Within DFT-PBEsol, a neutral vacant titanium site in monoclinic ordered MgHf$_{0.5}$Ti$_{0.5}$N$_2$ in P2/m (supercell size: 32 atoms) is found to have a computed widest band gap in the vicinity of the Fermi level of 0.656 eV and a computed gap between the highest occupied and lowest unoccupied levels of 0.000 eV. When undoped SrHfO3 (cubic perovskite, Pm-3m) is measured, the band gap is 6.1 eV. Within r2SCAN+D3(BJ)-ATM, scandium at the strontium position (8-fold site) in orthorhombic strontium hafnate in Cmcm (1 out of 8) is found to have a computed widest band gap in the vicinity of the Fermi level of 4.177 eV and a computed gap between the highest occupied and lowest unoccupied levels of 0.253 eV. Within hybrid DFT (HSE06), monoclinic Bi$_2$Fe$_4$SO$_8$ in Pm (far configuration) (remark: not the ground state) is found to have a computed widest band gap in the vicinity of the Fermi level of 2.033 eV, a computed gap between the highest occupied and lowest unoccupied levels of 2.033 eV, a total spin moment m$_s$ of the cell of 40 μB and a largest local spin magnetic moment μ$_{spin}$ of 4.199 μB. Within hybrid DFT (HSE06), MgAl2GeN4 in Pm is found to have a computed widest band gap in the vicinity of the Fermi level of 3.695 eV and a computed gap between the highest occupied and lowest unoccupied levels of 3.695 eV. Platinum at the phosphorus position in chalcopyrite-type CuPN$_2$ (Pt doping level: 6.25%) was studied in hybrid DFT (HSE06), where its computed widest band gap in the vicinity of the Fermi level equals 1.797 eV, its computed gap between the highest occupied and lowest unoccupied levels equals 0.910 eV, its total spin moment m$_s$ of the cell equals 1 μB and its largest local spin magnetic moment μ$_{spin}$ equals 0.251 μB. Within hybrid DFT (HSE06), a neutral scandium-on-chromium antisite defect in rhombohedral ScCrS$_3$ in R-3 (supercell size: 30 atoms) is found to have a computed widest band gap in the vicinity of the Fermi level of 1.823 eV, a computed gap between the highest occupied and lowest unoccupied levels of 1.823 eV, a total spin moment m$_s$ of the cell of 15 μB and a largest local spin magnetic moment μ$_{spin}$ of 2.951 μB. In the lab, undoped HfS3 (ZrSe3 type, P21/m) shows an optical gap of 2.8 eV (optical absorption). Within r2SCANh, zinc at the hafnium position in monoclinic hafnium trisulfide in P2$_1$/m (1 out of 12) is found to have a computed widest band gap in the vicinity of the Fermi level of 1.142 eV. When undoped Bi2OS2 (tetragonal layered, CeOBiS2 type, P4/nmm) is measured, the band gap is 0.99 eV (powder, diffuse reflectance). Within HSE06+D3(BJ), As substituting for S (4-fold site) in Bi2OS2 in Cmme (1 in 12) (remark: doubtful: a missing or small moment may come from starting with too little spin, or none) is found to have a computed widest band gap in the vicinity of the Fermi level of 0.687 eV, a computed gap between the highest occupied and lowest unoccupied levels of 0.000 eV, a total spin moment m$_s$ of the cell of 0.000 μB and a largest local spin magnetic moment μ$_{spin}$ of 0.000 μB. Within HSE12s, a 2D sheet of ordered MoS$_{0.5}$SeTe$_{0.5}$ is found to have a computed widest band gap in the vicinity of the Fermi level of 1.693 eV and a computed gap between the highest occupied and lowest unoccupied levels of 1.693 eV. Within hybrid DFT (HSE06), Hg2Zn6Se5STe2 in P1 (far pair) is found to have a computed widest band gap in the vicinity of the Fermi level of 1.120 eV and a computed gap between the highest occupied and lowest unoccupied levels of 1.120 eV. Within hybrid DFT (HSE06), a neutral Se vacancy in Ac2MnO2Se2 in P-1 (28-atom cell) is found to have a computed widest band gap in the vicinity of the Fermi level of 1.523 eV, a computed gap between the highest occupied and lowest unoccupied levels of 1.131 eV, a total spin moment m$_s$ of the cell of 0.000 μB and a largest local spin magnetic moment μ$_{spin}$ of 4.251 μB. Experimentally, GaAs (phase not stated) has a band gap of 1.43 eV (low-temperature grown). Molybdenum at the gallium position in SC16 gallium arsenide in Pa-3 (1 out of 16) was studied in hybrid DFT (HSE06) (remark: doubtful: the moment doesn't fit the electron count, so bands are partly filled on this k-mesh), where its computed widest band gap in the vicinity of the Fermi level equals 0.463 eV, its computed gap between the highest occupied and lowest unoccupied levels equals 0.000 eV, its total spin moment m$_s$ of the cell equals 2.75 μB and its largest local spin magnetic moment μ$_{spin}$ equals 2.254 μB.